Calculated properties

r2SCAN predicts that Li₂KI₃ [No. 115] (external pressure of 4 GPa) (remark: without LO-TO splitting) has a top zone-centre optical mode of 425 cm-1. PET-OMAD-S+D3(BJ) (machine-learned potential) predicts that IBr₃ [No. 2] (external pressure of 3 GPa) (remark: without LO-TO splitting) has a top zone-centre optical mode of 230 cm-1. PBEsol predicts that NbMoGe2 [P3m1] (remark: without LO-TO splitting) has a top zone-centre optical mode of 316 cm-1. PBEsol gives Cd2SnSiAs4 [I-42m] (+2.4% uniaxial strain along [100]) (remark: without LO-TO splitting) a top zone-centre optical mode of 379 cm-1. PBEsol predicts that KLi₆AsO₆ [No. 166] (remark: without LO-TO splitting) has a top zone-centre optical mode of 633 cm-1. PBEsol predicts that Eu₂SeTe [No. 59] (remark: without LO-TO splitting) has a top zone-centre optical mode of 150 cm-1. MACE-MPA-0 (machine-learned potential) gives TiNbZn [Imm2] (remark: doubtful: it relaxed to a cell whose proportions differ from the given one's by over 8%; without LO-TO splitting) a top zone-centre optical mode of 216 cm-1. PET-OMat-S (machine-learned potential) predicts that Mg3Ca [Pm-3m] (remark: without LO-TO splitting) has a top zone-centre optical mode of 218 cm-1. PBEsol predicts that Nb4N5 [I4/m] (-0.8% biaxial strain in the (001) plane) (remark: without LO-TO splitting) has a top zone-centre optical mode of 689 cm-1. EAM (force field) gives Ta2W2Mo [I4mm] (+3% uniaxial strain along [100], other dimensions held) (remark: without LO-TO splitting) a top zone-centre optical mode of 194 cm-1. HISS predicts that Zr₃BC₃ [No. 123] (remark: without LO-TO splitting) has a top zone-centre optical mode of 1307 cm-1. PBEsol predicts that CdN₆ [No. 5] (-2.4% uniaxial strain parallel to [100]) (remark: without LO-TO splitting) has a top zone-centre optical mode of 2173 cm-1. PBEsol gives BaCuAgGeS₃Se [No. 1] (remark: without LO-TO splitting) a top zone-centre optical mode of 379 cm-1. PBEsol predicts that LiNaNb₂S₆ [No. 25] (remark: without LO-TO splitting) has a top zone-centre optical mode of 506 cm-1. PBEsol gives HgPb₂Cl₄ [No. 12] (using the HgPb₂Br₄ cell parameters) (remark: without LO-TO splitting) a top zone-centre optical mode of 186 cm-1. r2SCAN gives ZrTi₂CdIn₂ [No. 139] (remark: without LO-TO splitting) a top zone-centre optical mode of 246 cm-1. PBEsol gives Mn₅Rh [No. 189] (remark: without LO-TO splitting) a top zone-centre optical mode of 282 cm-1. rVV10 predicts that N [No. 20] (external pressure of 3 GPa) (remark: without LO-TO splitting) has a top zone-centre optical mode of 2324 cm-1. In the lab, N2 (Pa-3) at ambient pressure shows a highest zone-centre phonon of 2328 cm⁻¹ (Raman). PET-OMat-S (machine-learned potential) gives MgYScPt2 [I-4m2] (+1.5% biaxial strain in the (001) plane, other dimensions held) (remark: without LO-TO splitting) a top zone-centre optical mode of 319 cm-1. PBEsol gives Lu₂ZnTiO₆ [No. 148] (using the La₂ZnTiO₆ cell parameters) (remark: without LO-TO splitting) a top zone-centre optical mode of 657 cm-1. PET-OMat-S (machine-learned potential) gives chalcopyrite GaAlN₂ ((001)-plane biaxial strain: -2.25%, cell clamped out of plane) (remark: without LO-TO splitting) a top zone-centre optical mode of 747 cm-1. HSE06 predicts that BaLaSn₂O₆ [No. 225] (remark: without LO-TO splitting) has a top zone-centre optical mode of 576 cm-1. GFN1-xTB (tight binding) predicts that Be₃MgSeTe₃ [No. 160] (remark: without LO-TO splitting) has a top zone-centre optical mode of 645 cm-1. PBEsol gives MgGeP2 [P-4m2] (-1.5% uniaxial strain along [100]) (remark: without LO-TO splitting) a top zone-centre optical mode of 390 cm-1.